Task: estimate the AMSET without the carriers' screening of phonons (r2SCAN's bands fitted to HSE06's, without spin-orbit coupling) result for monoclinic Bi$_{2}$OSe$_{2}$ in No. 12 (temperature: 600, bands: hse06, carriers: electrons, doping: 19).
Answer: electron POP scattering rate at 600 K (undoped crystal) 187.9 per ps and S (AMSET, n$_{e}$ = 10¹⁹ cm⁻³, T = 600 K) -352 μV K⁻¹

Task: estimate the Boltzmann equation in PET-OMat, on a structure that the potential relaxed and DFT didn't result for monoclinic CaV$_{2}$(AsO$_{4}$)$_{2}$F$_{2}$ in No. 5 (temperature: 300) (remark: without scattering by spins).
Answer: BTE-calculated LTC along the b axis at 300 K using a machine-learning force field (MLFF) 2.59 W m-1 K-1 and lattice thermal conductivity along [001] at 300 K obtained by solving the BTE with MLIP force constants 1.84 W m-1 K-1

Q: What does r2SCAN+U give for triclinic Cu$_{5}$O$_{2}$(PO$_{4}$)$_{2}$ in No. 2 (temperature: 300)?
A: The four-phonon contribution to the total scattering rate of heat-carrying phonons at 300 K (BTE, r2SCAN+U) is 25.0 % and the phonon mean free path at 50% cumulative lattice thermal conductivity at 300 K (BTE, r2SCAN+U) is 4.7 nm.

Task: estimate the r2SCAN, with independent particles result for tetragonal LaScHg intermetallic in No. 129.
Answer: thin-film extinction coefficient (k) at λ = 193 nm 1.83, index of refraction of the film at 193 nm 1.34 and thickness needed to block 193 nm light to OD 3 60 nm

Q: What does the Boltzmann equation for a metal (r2SCAN, scaled by Ziman's formula, with PBEsol's spin-orbit correction) give for orthorhombic Sc$_{4}$BiS$_{2}$ (scandium bismuth sulfide) in No. 63?
A: The ρ$_{ph}$(77 K) from Ziman's formula (r2SCAN, with any SOC correction) is 12.07 μΩ-cm.

Q: What does rev-vdW-DF2 give for tetragonal PrNdSb (praseodymium neodymium antimonide) in No. 139?
A: The cell volume per atom is 30.7 Å³ per atom.

Q: What does r²SCAN give for the (20-1) surface of Fe8Ga2Si in C2/m?
A: The vacuum work function is 4.56 eV.

Task: estimate the r2SCAN+D4, for the best-conducting or the mean polarisation result for Si2Te in Cmcm.
Answer: ħω at interband Im ε = 1 (best-conducting or mean polarization) 1.03 eV

Q: What does r²SCAN give for wurtzite GaP?
A: The a-axis lattice thermal conductivity at 300 K (r2SCAN, phonon BTE) is 111.19 W m-1 K-1, the BTE-calculated b-direction phonon thermal conductivity κ$_{ph}$ at 300 K in r2SCAN is 111.19 W m-1 K-1, the r2SCAN BTE lattice thermal conductivity along c at 300 K is 103.86 W m-1 K-1, the Λ at κ$_{cum}$/κ$_{L}$ = 0.5 (r2SCAN phonon BTE, 300 K) is 1081.2 nm, the isotopically pure average lattice thermal conductivity at 300 K (r2SCAN, BTE) is 119.81 W m-1 K-1 and the four-phonon scattering fraction for heat-carrying modes at 300 K from the Boltzmann transport equation with r2SCAN is 19.0 %.
Experiment gives GaP (F-43m) a thermal conductivity of 110 W/(m K) (300 K) and a thermal conductivity of 77 W/(m K) (300 K, handbook value).

Task: estimate the phonons alone in PBEsol, with the spins held in order, at 300 K result for Ni24Pt5 in I-43m.
Answer: electronic mean free path ℓ (300 K, phonon scattering only) 27.5 nm and electron-phonon resistivity ρ$_{e}$-ph at T = 300 K 12.71 μΩ-cm

Task: estimate the HSE06+D3 result for tetragonal CdIn$_{2}$SnAs$_{4}$ (cadmium indium tin arsenide) in No. 121.
Answer: ΔE$_{f}$ -0.21 eV per atom

Task: estimate the HSE result for Cu2CdSiSe2S2 in C2.
Answer: computed bandgap 1.89 eV